Within HSE06, RbTaF6 (R-3) is found to have a calculated minimum direct band gap of 8.67 eV, a calculated SOC-corrected band gap of 8.54 eV and a calculated SOC-corrected minimum direct gap of 8.57 eV.
Sr₂La₆Cu₇FeO₂₀ (Pm) was studied in r2SCAN+U, where its elastic constant C46 equals 0.0 GPa.
Within r²SCAN, La₂Pt₄GaSb₃ (P-4m2) is found to have a CIELAB lightness L* of 74, a CIELAB a* of 0.00, a colour coordinate b* of 3 and a CIE 1976 a,b chroma of 3.
Within r²SCAN, Y5TiP6 (C2/m) is found to have an electronic density of states at the Fermi level N(E_F) of 0.22 per eV per atom.
Within r²SCAN, FeIr5 (Cm) is found to have a magnetic moment per atom of 0.00 μB per atom.
TaNbRh₂Sn₂ (Pm) was studied in r²SCAN, where its rate of change of the band gap with pressure equals 1.6 meV/GPa, its calculated bandgap volume deformation potential α_V equals -0.28 eV, its calculated rate of change of the minimum vertical gap with the natural logarithm of volume equals -0.28 eV and its bulk modulus −V(∂P/∂V) equals 175 GPa.
Within r2SCAN+U+rVV10, CuFeI₄ (I-4) is found to have a magnetic moment per atom of 0.00 μB per atom.
ilmenite cobalt titanium trioxide was studied in r2SCAN+U shifted to the HSE06 gap, where its real part of the refractive index at 589 nm with the electric field perpendicular to c equals 2.42 and its refractive index along the c axis at 589 nm equals 2.27.
Within r²SCAN, Y₈PtSe₃S₄ (R-3m) is found to have an imaginary dielectric function ε_2 (interband only) at 3 eV of 3.0 and an imaginary dielectric function ε_2 (interband only) at 5 eV of 5.6.
plutonium(IV) chloride (P2/c) was studied in r2SCAN+rVV10, where its number of electrons in occupied 6d states per Pu atom equals 2.2, its number of electrons in occupied 5f states per Pu atom equals 4.9, its Pu 5f-band center vs. VBM (occupied states) equals -1.21 eV, its number of electrons in occupied 3p states per Cl atom equals 5.2 and its Cl 3p-band center vs. VBM (occupied states) equals -1.91 eV.
Within r²SCAN, ZrRhIn₂ (Cmcm) is found to have an ε′(633 nm) of -1.4 and an imaginary part of the dielectric function at 633 nm of 27.
Within HSE06, copper silver sulfide (Fddd) is found to have a calculated minimum direct band gap of 1.99 eV and a calculated SOC-corrected band gap of 1.10 eV. Experiment gives AgCuS (room-temperature orthorhombic (beta), Cmc21) a band gap of 0.9 eV (optical diffuse reflectance).
Within r2SCAN+rVV10, Ba₄AgI₂Br (P2/m) is found to have an E_form of -1.31 eV per atom.
Cs₃K₂OsO₆ (C2/m) was studied in HSE06, where its largest absolute integrated magnetization in any Os atomic sphere equals 0.44 μB.
Zr6IrN4 (Cmcm) was studied in r²SCAN, where its CIELAB lightness L* equals 80, its CIELAB a* equals 0.00, its colour coordinate b* equals 11 and its CIE 1976 a,b chroma equals 11.
Within r²SCAN, Li₄NpO₅ (I4/m) is found to have an elastic constant C16 of -22.7 GPa.
Ba₂CuZnO₄ (P4/mmm) was studied in HSE06, where its calculated minimum direct band gap equals 2.62 eV.
V₂O₃F (Amm2) was studied in HSE06, where its calculated minimum direct band gap equals 2.09 eV.
La₃Ag₃Ga (C2/m) was studied in r²SCAN, where its average Bader volume of La equals 26.3 Å^3, its average Bader volume of Ag equals 28.8 Å^3 and its average Bader volume of Ga equals 22.9 Å^3.
Within r²SCAN, Hf₃CBi (Cmcm) is found to have an imaginary dielectric function ε_2 (interband only) at 3 eV of 10 and an imaginary dielectric function ε_2 (interband only) at 5 eV of 12.
Cs₅TaS₄Br₂ (Amm2) was studied in r2SCAN+rVV10, where its number of electrons in occupied 5p states per Cs atom equals 6.0, its Cs 5p-band center vs. VBM (occupied states) equals -7.53 eV, its number of electrons in occupied 5d states per Ta atom equals 3.6, its number of electrons in occupied 3p states per S atom equals 4.9, its S 3p-band center vs. VBM (occupied states) equals -1.16 eV and its number of electrons in occupied 4p states per Br atom equals 5.8.
Within r²SCAN, Rb₂KEuF₆ (P2₁/c) is found to have a μ_0M of 0.35 T.
Within r²SCAN, Ni₉SiSb₂ (P4/mmm) is found to have a mean Bader charge on nickel atoms of -0.12 e, a mean Bader charge on silicon atoms of 0.41 e and a mean Bader charge on antimony atoms of 0.33 e.
Within r2SCAN+rVV10, C₁₈H₁₀F₈N₂O₂ (C2/c) is found to have a mean Bader charge on carbon atoms of 0.53 e, a mean Bader charge on hydrogen atoms of 0.08 e, a mean Bader charge on oxygen atoms of -1.23 e, a mean Bader charge on nitrogen atoms of -1.28 e and a mean Bader charge on fluorine atoms of -0.67 e.